Volume: calculated and measured

YbNiSn (Pnma). In the lab it is 19.56 Å³/atom (diffraction). Calculations give 19.71 Å³/atom with r²SCAN+rVV10 and 20.03 Å³/atom with r2SCAN.

WO3N2H4 (P3221). In the lab it is 8.96 Å³/atom (100 K, diffraction). Calculations give 8.77 Å³/atom with r²SCAN+U+rVV10 and 8.78 Å³/atom with r²SCAN+rVV10.

Ba2Ti13O22 (Cmce). In the lab it is 11.20 Å³/atom (diffraction). Calculations give 10.97 Å³/atom with r²SCAN+rVV10, 10.85 Å³/atom with PBEsol and 11.06 Å³/atom with r2SCAN.

Ca4Al6O13 (I-43m). Experiment gives 15.12 Å³/atom (diffraction). Calculations give 14.35 Å³/atom with LDA, 14.74 Å³/atom with PBEsol and 15.19 Å³/atom with PBE.

Mg7(PO4)2(OH)8 (P21/c). Experiment gives 8.90 Å³/atom (diffraction). Calculations give 8.83 Å³/atom with r2SCAN.

VO2 (P21/c). Experiment gives 9.79 Å³/atom (diffraction). Calculations give 8.763 Å³/atom with LDA, 9.372 Å³/atom with PBE and 10.96 Å³/atom with HSE06.

V7O13 (P-1). Experiment gives 9.93 Å³/atom (diffraction). Calculations give 10.06 Å³/atom with HSE06, 10.07 Å³/atom with r²SCAN+U and 9.92 Å³/atom with r2SCAN.

CoIn3 (P42/mnm). Measurements give 20.68 Å³/atom (diffraction) and 20.70 Å³/atom (diffraction). Calculations give 20.06 Å³/atom with PBEsol, 20.49 Å³/atom with r2SCAN and 20.42 Å³/atom with PET-MAD-S 1.6 (machine-learned potential).

AgBi6S9 (C2/m). Experiment gives 25.48 Å³/atom (diffraction). Calculations give 25.09 Å³/atom with r²SCAN+rVV10.

CsCa(CO3)F (P-62m). Experiment gives 16.19 Å³/atom (293 K, diffraction). Calculations give 16.16 Å³/atom with r2SCAN.

C4H3BrClN3 (P21/c). In the lab it is 13.74 Å³/atom (293 K, diffraction). Calculations give 12.9 Å³/atom with r²SCAN+rVV10.

Sr6GaN5 (P63/mcm). Measurements give 20.85 Å³/atom (173 K, diffraction). Calculations give 20.47 Å³/atom with PBEsol, 20.86 Å³/atom with r2SCAN and 21.23 Å³/atom with PBE.